Calculated properties

| Crystal | Symmetry | Case | expt. | Functional | Result |
|---|---|---|---|---|---|
| PdPt$_5$Ag$_2$ | Immm | +0.8% uniaxial strain along [001] | - | EAM (force field) | lowest optical-branch frequency at the BZ center (negative for an imaginary mode) 67.27 1/cm |
| BaZrPb$_2$O$_6$ | P4mm | - | - | PBEsol0 | computed E$_g$^dir 3.699 eV |
| IrCu$_2$ | P$\bar{6}$2m | - | - | v2-sregTM | DOS near E$_F$ (about ±0.2 eV) 0.622 states/eV per atom |
| SnSi$_2$ | I$\bar{4}$m2 | -1% biaxial strain in the (001) plane | - | r2SCAN meta-GGA | unit-cell edge length a 4.066 Å; c-axis length 17.65 Å; calculated density 3.980 g/cm^3; average nearest-neighbor distance 2.483 Å; shortest Si nearest-neighbour distance 2.407 Å; longest Si bond length in the first coordination shell 2.569 Å |
| PtPbBiO$_6$ | P312 | - | - | r2SCAN meta-GGA | calculated density 9.354 g/cm^3; average nearest-neighbor distance 2.052 Å; unit-cell edge length a 5.447 Å; c-axis length 4.887 Å; avg. NN distance at the Bi site (6 neighbors) 2.139 Å |
| wurtzite AlSb | P63mc | - | AlSb (zincblende, F-43m): smallest direct gap = 2.39 eV (0 K) | HSE06 hybrid DFT | computed E$_g$^dir 1.622 eV |
| MgGeN$_2$ | R$\bar{3}$m | +1.5% biaxial strain in the (10-10) plane | MgGeN2 (Pna21): band gap = 4.28 eV (film, optical transmittance) | PBEsol+D3(BJ) | computed energy band gap 2.09 eV |
| Ti$_2$CuAl$_3$ | P3m1 | - | - | HSE06 hybrid DFT | computed energy band gap 0.00 eV |